Simulation summary

| Formula | Symmetry | System | Method | Remark | Result | expt. |
|---|---|---|---|---|---|---|
| ScRhTe | F-43m | - | r2SCAN0 | - | theoretical direct band gap 1.958 eV | - |
| Mg₂ScAg | F-43m | - | AM05+SOC | - | mean atomic volume 19.7 A^3/atom | - |
| K2NiF4-type Ca₂SiO₄ | I4/mmm | [001], [100] shear strain component = +4.5% | DFT-PBEsol | - | lowest optical-branch frequency at the BZ center (negative for an imaginary mode) 191.8 cm^-1 | - |
| La₂PtGe₃ | Imm2 | - | DFT-PBEsol | - | ΘD (elastic) 240.8 K | - |
| CuInGeS₄ | I-4 | - | DFT-PBEsol | - | theoretical VBM–CBM gap 1.17 eV | - |
| Sn₂CSi | P-6m2 | - | DFT (LDA) | - | mean atomic volume 20.3 A^3/atom | - |
| SiGe | P-4m2 | +1% axial strain in the [100] direction | Tersoff (force field) | - | strain energy per atom 0.952 meV/atom; uniaxial stress (tension positive) 1.439 GPa | - |
| AgAlS₂ | R-3m | -1% (0001) biaxial strain | hybrid DFT (HSE06) | - | theoretical direct band gap 3.051 eV | unstrained AgAlS2 (chalcopyrite, I-42d): band gap = 3.13 eV |
| InAl₂P₂N | I-4m2 | - | hybrid DFT (HSE06) | - | theoretical direct band gap 1.096 eV | - |
| InAlBAs₃ | Cm | - | TASK | - | theoretical VBM–CBM gap 0.99 eV | - |
| Li2BiSbTe4 | P2/m | - | DFT (r2SCAN) | doubtful | orientationally averaged effective hole mass (harmonic average) 0.691 m₀ | - |
| Sc₄AsSb₃ | Cmmm | - | DFT-PBEsol | - | ΔEf -1.07 eV/atom | - |
| Sn₅Pb₃Si₂ | Cm | - | PET-MAD-S 1.6 (machine-learned potential) | - | ΔEf 0.18 eV/atom | - |
| AgGaGe₅ | P4/mmm | - | hybrid DFT (HSE06) | - | mean atomic volume 19.6 A^3/atom | - |
| Cr₂InB₂ | Cmmm | +1.5% axial strain in the [010] direction | DFT (r2SCAN) | - | lowest optical-branch frequency at the BZ center (negative for an imaginary mode) 109.3 cm^-1 | - |
| Pb₃InO | Pm-3m | - | DFT (r2SCAN) | - | lowest optical-branch frequency at the BZ center (negative for an imaginary mode) -60.03 cm^-1 | - |
| BaZn2Sn3 | P6/mmm | - | HISS+SOC | doubtful: the k-mesh, or the interpolation on it, may be too coarse | DOS within ~0.2 eV of EF 0.370 states/eV per atom | - |
| Ta₄CuAg₂ | Cmmm | - | DFT-PBEsol | - | theoretical VBM–CBM gap 0.00 eV | - |
| Pt2SiGe3 | Pn-3m | - | hybrid DFT (HSE06) | - | mean atomic volume 17.5 A^3/atom | - |
| AlBP₂ | R3m | P = 1.5 GPa | DFT (r2SCAN) | - | lattice constant a 3.508 Å; lattice constant c 17.77 Å; ρ_calc 2.624 g/cm3; mean nearest-neighbour (NN) spacing 2.075 Å; shortest center-to-vertex distance in the B coordination polyhedron 1.966 Å; maximum first-shell B–neighbour separation r_max 2.116 Å | - |
| CdPtSn2O6 | Cmmm | at 6 GPa | DFT-PBEsol | without LO-TO splitting | maximum zone-center phonon frequency (no LO-TO splitting) 738 cm^-1 | - |
| Co7Ga | Fm-3m | - | DFT-PBEsol | - | K0 222 GPa | - |
| NiPtAu₈ | P4/m | - | DFT (r2SCAN) | - | ΔEf 0.05 eV/atom | - |
| P₂Se | P2₁/m | - | rSCAN | doubtful: it includes the strain energy of another functional's geometry | ΔEf -0.01 eV/atom | - |
| MgMoS₄ | P2/c | - | SCAN | - | DOS within ~0.4 eV of EF 0.194 states/eV per atom | - |
| Al3P2As | Imm2 | - | optB88-vdW | - | ΔEf -0.69 eV/atom | - |
| AlGa₄PAs₄ | R3m | P = 2 GPa | hybrid DFT (HSE06) | - | theoretical direct band gap 1.879 eV | - |
| Li₂InYSe₄ | P2/m | - | DFT-PBEsol | - | ΔEf -1.25 eV/atom | - |
| Ir2CuZn | P4mm | -0.75% uniaxial strain along [100] | MACE-MPA-0 (machine-learned potential) | - | mean atomic volume 13.7 A^3/atom | - |
| AlBN₂ | R3m | (0001) plane strained biaxially by +3%, remaining dimensions unchanged | hybrid DFT (HSE06) | - | theoretical VBM–CBM gap 4.48 eV | - |
| marcasite-type NiSb₂ | - | - | DFT (r2SCAN) | - | ρ_calc 7.914 g/cm3; mean nearest-neighbour (NN) spacing 2.542 Å; lattice constant a 5.185 Å; lattice constant b 6.312 Å; lattice constant c 3.875 Å; avg. NN distance at the Sb site (4 neighbors) 2.646 Å | density = 7.984 g/cm³ (marcasite, 298 K), a = 5.182, b = 6.317, c = 3.84 Å (diffraction, on the paper's own axes) |
| SnHg3Se2Te2 | Fmm2 | - | MACE-MPA-0 (machine-learned potential) | - | K0 16 GPa | - |